Calculated properties

Calculations on a (010) slab of Ca-Hf-Pt compound CaHfPt2 (space group Amm2) (5.1 Å slab) with LDA yield a work function of 3.95 eV.
With PBE, we obtain for lithium bismuth antimonide (Li9BiSb2) (space group Immm) an energy of formation of -0.59 eV per atom.
With PBE, we obtain for a (11-20) slab of gallium aluminum phosphide (GaAl4P5) (space group R3m) (3.9 Å slab) a surface energy of 0.68 J/m².
Calculations on a 2D sheet of magnesium cadmium iodide (MgCdI4) (space group C2/m) (4-layer-thick film) with PBE+D3(BJ) yield a cleavage energy of 0.23 J/m².
Calculations on substitutional lead on the aluminum site (Pb_Al) in CuAu-ordered InAlAs2 (space group P-4m2) (+3% (001) epitaxial strain, dopant fraction 1/8) with MACE-MPA-0 (machine-learned potential) yield a substitution energy of 1.31 eV.
With r²SCAN+D3(BJ), we obtain for WSeTe (space group P-3m1) a lattice constant a of 3.414 Å, a lattice constant c of 27.23 Å, a density of 9.434 g/cm³, a mean distance to the nearest neighbour of 2.601 Å and a mean spacing of the layers of 6.806 Å.
Calculations on substitutional nitrogen on the oxygen site (N_O) (next to 1 Ta) in barium iron tantalate (space group P4/mmm) (16.7% N substitution) with PBE yield a net spin moment of the cell of 3.428 μB and a largest spin moment on one atom of 2.663 μB.
Calculations on substitutional cadmium on the arsenic site (Cd_As) in K2As2SnS6 (space group P-3) (site fraction 1/6) with PBEsol yield a substitution energy of 0.97 eV.
Calculations on a neutral missing nickel atom (V_Ni) in half-Heusler titanium nickel tin (24-atom supercell, referenced to the pure elements) with MACE-MPA-0+D3(BJ) (machine-learned potential) yield a defect formation energy of 2.17 eV.
Calculations on a (100) slab of cobalt nickel silicide (CoNiSi4) (space group C2/m) (12.3 Å slab) with r2SCAN (remark: doubtful: it includes the strain energy of another functional's geometry) yield a surface energy of 1.51 J/m².
Calculations on a (100) slab of Zr2CN (space group P4/nmm) (9.8 Å slab) with LDA (remark: doubtful: it includes the strain energy of another functional's geometry) yield a surface energy of 3.42 J/m².
With SCAN, we obtain for a (110) slab of zinc-blende aluminum antimonide (4.4 Å slab) a calculated smallest direct gap of 1.836 eV. In experiments on bulk AlSb (zincblende, F-43m), the smallest direct gap is 2.3 eV (0 K, at zone centre).
With PBEsol, we obtain for PbCdSSe (space group R3m) an energy of formation of -0.52 eV per atom.
Calculations on AlIn2GaAs2Sb2 (space group Pmm2) with PBEsol yield a volume of 28.5 Å³ per atom.
With LDA, we obtain for a (110) slab of chalcopyrite silver aluminium selenide (10.4 Å slab) (remark: doubtful: it includes the strain energy of another functional's geometry) a surface energy of 0.48 J/m².
Calculations on substitutional arsenic on the selenium site (As_Se) in SiSeS (space group Pban) (site fraction 1/16) with HSEsol (remark: doubtful) yield a calculated widest gap near the Fermi level of 1.464 eV.
With HSE06, we obtain for a 2D sheet of chromium silicon telluride (space group R-3) (3-layer-thick film) an ionization potential of 5.46 eV.
Calculations on palladium niobium sulfide (PdNb2S6) (space group C2/m) with PBE+D3(BJ) yield a mean spacing of the layers of 5.678 Å.
With PBEsol, we obtain for PbSn2SSe2 (space group P-3m1) (remark: without LO-TO splitting) a top optical phonon of 197 cm⁻¹.
With HSE06@PBE, we obtain for the (010) surface of Ga3AlAs4 (space group Cm) (8.1 Å film) a calculated smallest direct gap of 2.137 eV. In experiments on Ga0.75Al0.25As (alloy, F-43m), the band gap is 1.81 eV (film, 300 K, direct, reflectivity).
With PBEsol, we obtain for neutral gallium on the phosphorus site (Ga_P) in cubic gallium phosphide (cell size N_atoms = 32) a mean outward shift of the defect site's first shell of neighbours of 0.063 Å and a largest shift of a host atom of 0.063 Å.
With r2SCAN, we obtain for a neutral missing titanium atom (V_Ti) in H-phase Ti2AlN (cell size N_atoms = 32) a mean outward shift of the defect site's first shell of neighbours of 0.077 Å and a largest shift of a host atom of 0.079 Å.
With LDA+SOC, we obtain for a 2D sheet of TaWTe3S a density of states within about 0.4 eV of the Fermi level of 0.556 states/eV per atom.
Calculations on a 2D sheet of 3R-molybdenum disulphide (1L) with rSCAN yield a mean electron mass of 0.44 electron masses.
With PBE+D3(BJ), we obtain for substitutional arsenic on the sulfur site (As_S) in Nb2SSe3 (space group P3m1) (site fraction 1/4) a lattice constant a of 3.421 Å, a lattice constant c of 12.31 Å, a mean distance from the doped site to its 3 nearest neighbours of 2.562 Å and a change in volume per atom of 0.727 %.
With PET-OMat-S (machine-learned potential), we obtain for a neutral missing silicon atom (V_Si) (site 1 of 2) in SnSi6Ge7 (space group R3) (28-atom supercell, referenced to the pure elements) a defect formation energy of 2.43 eV.
Calculations on CdCl2-type cobalt(II) chloride with r²SCAN+rVV10 yield a largest spin moment on one atom of 2.624 μB. Experimentally, CoCl2 (R-3m) has an ordered moment of 3 μB (for Co, neutron diffraction).
Calculations on the (100) surface of Al3NAs2 (space group I-4m2) (9.4 Å film) with PBE yield an ionization potential of 4.68 eV.
Calculations on a (0001) slab of α-quartz silica (space group P3_121) (9.2 Å slab) with MACE-MPA-0 (machine-learned potential) yield a surface energy of 2.20 J/m². In the lab, SiO2 (quartz, P3121) shows a mean surface energy of 0.78 J/m² (powder).
Calculations on Ti2WSi5Ge (space group C2) with r2SCAN yield a volume of 14.0 Å³ per atom.
Calculations on tin silicide (SnSi2) (space group Imm2) with HSE06@PBE yield a calculated band gap of 0.81 eV.
Calculations on Hf4TiCrN6 (space group Cmmm) with rSCAN yield a net moment of 0.28 μB per atom.